Formula & Symmetry & Case & Theory & Remark & Result & observed \\
\hline
A7 elemental antimony & - & +2% biaxial strain in the (0001) plane & GGA-PBEsol & - & lattice parameter a 4.413 Å; lattice constant c 10.82 Å; ρ_calc 6.651 g/cm^3; mean distance to the closest neighbouring atom 2.957 Å; shortest bond length from Sb to its first coordination sphere 2.957 Å; largest Sb–ligand distance in the first coordination shell 3.304 Å & unstrained Sb (metallic, hexagonal, R-3m): density 6.684 g/cm³; unstrained Sb (trigonal, R-3m): a = 4.31 Å \\
MgZnBr4 & - & sheet & GGA-PBEsol & - & E_f -1.3 eV/atom & - \\
SiGe & Pmma & -1.6% uniaxial strain along [001] & GFN1-xTB (tight binding) & - & volume 23 Å^3/atom & - \\
In5P4As & R3m & +3% biaxial strain in the (0001) plane & GGA-PBE & - & strain energy 17.37 meV per atom; avg. in-plane stress (+ = tension) 3.277 GPa & - \\
Hg3BN3 & P4/mmm & - & GGA-PBEsol & - & volume 14 Å^3/atom & - \\
Al3P2As & P3m1 & - & LDA & - & harmonic average of the effective mass of holes over crystal directions 0.309 m_0; modulus of rigidity (Hill average) 47.03 GPa; Hill Young's modulus E_H 118.8 GPa; elastic stiffness constant C11 155.4 GPa; elastic stiffness constant C12 52.58 GPa & - \\
bronze-phase titanium(IV) oxide & - & +0.8% biaxial strain in the (001) plane & Buckingham (force field) & - & volume 12 Å^3/atom & unstrained TiO2 (P42/mnm): volume 10.41 Å³/atom (diffraction) \\
hexagonal dinickel silicide & - & - & r²SCAN & doubtful: it includes the strain energy of another functional's geometry & E_f -0.5 eV/atom & Ni2Si (orthorhombic, Pnma): formation enthalpy -34.1 kcal/mol (298 K) \\